When the (211) surface of Ca4As2Te [I-42d] is calculated with r²SCAN+rVV10, the surface formation energy is 0.8 J/m².
When potassium tetraperoxoniobate [I-42m] is calculated with HSE, the calculated direct band gap is 4.79 eV.
When SrAlSiN3 [Pmc2_1] is calculated with an estimate of Ce³⁺'s light (r²SCAN+U ΔSCF and a learned potential's force constants), the Ce(III) luminescence Stokes shift (est.) is 0.38 eV and the estimated FWHM of each of the two Ce³⁺ emission bands at 300 K is 247 meV.
We ran r²SCAN on the (011) surface of FeNiCuGe2 [Pmma] and found that its workfunction is 4.9 eV.
When Sc2CoAgSn2 [P2_1/m] is calculated with r²SCAN+rVV10, the ΔHf is -0.5 eV atom⁻¹.
We ran r²SCAN+rVV10 on Ni2TiTe3 [P21/m] and found that its ΔHf is -0.5 eV atom⁻¹.
When Bi4Ge5IrO18 [Pm] is calculated with r²SCAN (remark: the magnetic order is undecided), the largest atomic magnetic moment is 0.37 Bohr magnetons, the magnetization is 0.03 T and the energy of the lowest non-ferromagnetic order relative to the ferromagnetic state is 0.0 meV per magnetic atom.
We ran r²SCAN on ZrPdCu [I4mm] and found that its elongation of the equilibrium crystal habit is 1.16, its ECS flatness is 1, its largest {hkl} Wulff area fraction is 36 %, its weighted surface energy of the Wulff shape is 1.792 J/m², its energy of formation of a 5 nm nanocrystal is -0.271 eV atom⁻¹ and its sphericity of the Wulff shape is 0.93.
We ran r²SCAN on Na2ZnS2 [Ibam] and found that its total magnetic moment per atom is 0.0 Bohr magnetons per atom.
When Zr2AlN [P63/mmc] is calculated with GGA-PBEsol, the crystal density is 5.77 g cm⁻³, the decomposition energy (negative if stable) is 26 meV per atom and the N(EF) is 0.39 per eV per atom.
We ran r²SCAN on Cr3GaC2 [P63/mmc] and found that its crystal density is 6.35 g cm⁻³, its decomposition energy (negative if stable) is 8 meV per atom, its cohesive energy is 4.82 eV atom⁻¹ and its N(EF) is 0.51 per eV per atom.
When Lu3Fe2Ge7 [Cmmm] is calculated with r²SCAN, the total magnetic moment per atom is 0.0 Bohr magnetons per atom.